DFT results

We ran r²SCAN on ZnSc5N6 (R3m) and found that its volume is 11.5 Å³/atom.

We ran r²SCAN on anti-rutile Ti2N and found that its volume is 12.3 Å³/atom. In the lab, it shows a volume of 12.37 Å³/atom (diffraction).

We ran r²SCAN on Cu7SnS8 (F-43m) and found that its volume is 18.2 Å³/atom.

We ran r²SCAN on Sr6AuAl7O16 (I-42d) and found that its volume is 15.8 Å³/atom.

We ran r2SCAN+rVV10 on Li4Ti4Ni5Ge5 (I-4) and found that its volume is 13.2 Å³/atom.

When Na3TaNb2O6 (P-6m2) is calculated with r²SCAN, the volume is 10.9 Å³/atom.

When KCaCrO4F (P21/c) is calculated with r²SCAN, the volume is 15.9 Å³/atom.

We ran r2SCAN+rVV10 on W2Se3S (P-6m2) and found that its volume is 20.0 Å³/atom.

We ran r²SCAN on CsPaO3 (Pm-3m) and found that its volume is 17.4 Å³/atom.

We ran r²SCAN on KMgSbTe (P4/nmm) and found that its volume is 33.8 Å³/atom.

When ScZr4C4O (R3m) is calculated with r²SCAN, the volume is 12.8 Å³/atom.

When wurtzite BeS (P63mc) is calculated with r²SCAN, the volume is 14.5 Å³/atom.

We ran r²SCAN on ZnAl2TiN4 (Pc) and found that its volume is 11.2 Å³/atom.

When RbCu3Se2 (C2/m) is calculated with r2SCAN+rVV10, the volume is 20.1 Å³/atom.

When Cd2SnGe3Te4Se2 (R3m) is calculated with r2SCANh, the volume is 29.0 Å³/atom.

When ZrSe3 (P21/m) is calculated with r2SCAN+rVV10, the volume is 24.1 Å³/atom. Experimentally, it has a volume of 23.89 Å³/atom (diffraction).